Calculated properties

DFT-PBEsol run on Bi2AlGaO6 (R3) finished: atomic volume = 11.5 Å³/atom
MACE-MPA-0 (machine-learned potential) run on Mn3Pd3Si2Ge (P-6) finished: atomic volume = 14.4 Å³/atom
DFT-r2SCAN run on Ga2AsSb (P3m1) finished: atomic volume = 25.8 Å³/atom
MACE-MPA-0 (machine-learned potential) run on Ge2SnN4 (Pm) finished: atomic volume = 14.0 Å³/atom
PET-OMAD-S (machine-learned potential) run on Ti3TaNb2C6 (P2/m) finished: atomic volume = 10.5 Å³/atom
DFT-PBE run on CdAg (R-3m) finished: atomic volume = 19.4 Å³/atom; vs measured: CdAg (Pm-3m): volume 18.46 Å³/atom (diffraction)
SevenNet-0 (machine-learned potential) run on PbScAlSnO6 (R3) finished: atomic volume = 12.4 Å³/atom
DFT-r2SCAN run on SnGe2STe2 (Cm) finished: atomic volume = 27.6 Å³/atom
PBE+D3(BJ) run on CeLaTeI2 (R3m) finished: atomic volume = 36.4 Å³/atom
SevenNet-0 (machine-learned potential) run on Co2NiAl (I4/mmm) finished: atomic volume = 11.4 Å³/atom
SevenNet-l3i5+D3(BJ) (machine-learned potential) run on InAl3As3Sb (Cm) finished: atomic volume = 25.8 Å³/atom
RPBE run on cubic double perovskite caesium silver indium bromide finished: atomic volume = 37.0 Å³/atom
PW91 run on Li2AuNiO4 (I-4m2) finished: atomic volume = 10.0 Å³/atom
optB88-vdW run on cubic dirubidium selenide finished: atomic volume = 43.4 Å³/atom; vs measured: volume 42.97 Å³/atom (diffraction)
rev-vdW-DF2 run on PdPtSTe (R3m) finished: atomic volume = 20.1 Å³/atom
MACE-MPA-0 (machine-learned potential) run on In2PSb (R3m) finished: atomic volume = 31.2 Å³/atom
DFT-PBE run on Ga2Al2SbAs3 (Fmm2) finished: atomic volume = 25.2 Å³/atom
PET-OMat-S (machine-learned potential) run on SnGe (Pmma) finished: atomic volume = 30.1 Å³/atom
DFT-PBE run on baddeleyite-type hafnium(IV) oxide finished: atomic volume = 11.7 Å³/atom; vs measured: volume 11.53 Å³/atom (diffraction)
EAM (force field) run on NiAgAl3 (P3m1) finished: atomic volume = 17.1 Å³/atom
DFT-PBE run on YScP2O8 (I-4m2) finished: atomic volume = 11.5 Å³/atom
DFT-PBEsol run on TaNb5N10 (Cm) finished: atomic volume = 12.6 Å³/atom
MACE-MPA-0+D3(BJ) (machine-learned potential) run on LaYO2I2 (Imma) finished: atomic volume = 24.7 Å³/atom
GFN1-xTB (tight binding) run on GaAlAsP (Cm) finished: atomic volume = 22.2 Å³/atom